Ni<sub>5</sub>CoPtMn (P4/mmm, No. 123) | DFT (LDA) | calculated energy gap 0.0 eV
ZrSnO4 (I-4m2), +1.6% biaxial strain in the (001) plane | DFT-HSE06 | calculated energy gap 4.8 eV
Pt<sub>2</sub>MgYSb<sub>2</sub> (P-4m2, No. 115) | LDA (VWN) | calculated energy gap 0.0 eV
MoW2 (Cmme) | DFT-HSE06 | calculated energy gap 0.0 eV
Y<sub>4</sub>AsTe<sub>3</sub> (Cmmm, No. 65) | DFT-r2SCAN | calculated energy gap 0.0 eV
Al<sub>2</sub>InAs<sub>2</sub>Sb (P3m1, No. 156) | PBEsol+D3(BJ) | calculated energy gap 0.5 eV
InNa<sub>3</sub>P<sub>2</sub> (Ibam, No. 72), ε<sub>biax</sub> = -2% in the (001) plane | TASK | calculated energy gap 2.2 eV; vs experiment: unstrained InNa3P2 (P21/c): band gap = 1.37 eV (powder, UV-Vis reflectance)
AuAg<sub>2</sub>Pd<sub>6</sub>Mg<sub>3</sub> (C2/m, No. 12) | DFT-HSE06 | calculated energy gap 0.0 eV
PdFe<sub>4</sub>Hf (F-43m, No. 216), [110]–[001] shear strain: +6.75% | DFT-r2SCAN | calculated energy gap 0.0 eV
Au<sub>2</sub>NiSc<sub>3</sub> (P4/mmm, No. 123) | optB88-vdW | calculated energy gap 0.0 eV
Y2Fe2BC (Imma) | DFT-HSE06 | calculated energy gap 0.0 eV
ZnCdMgS<sub>3</sub> (P3m1, No. 156), ε<sub>biax</sub> = -1.2% in the (0001) plane | DFT-HSE06 | calculated energy gap 2.7 eV
Ti<sub>5</sub>Cd (P-6m2, No. 187), at 10 GPa | DFT-HSE06 | calculated energy gap 0.0 eV
Ir<sub>2</sub>Mn (Cmmm, No. 65), under uniaxial strain of +2.4% in the [010] direction | LDA (VWN) | calculated energy gap 0.0 eV
AuLaNaSb (F-43m, No. 216) | SCAN | calculated energy gap 0.4 eV
MgAl2S4 (P-42m) | PBEsol+D3(BJ) | calculated energy gap 2.7 eV; vs experiment: MgAl2S4 (Pnma): optical gap = 4.33 eV (at 13 K, by optical absorption, on a single crystal)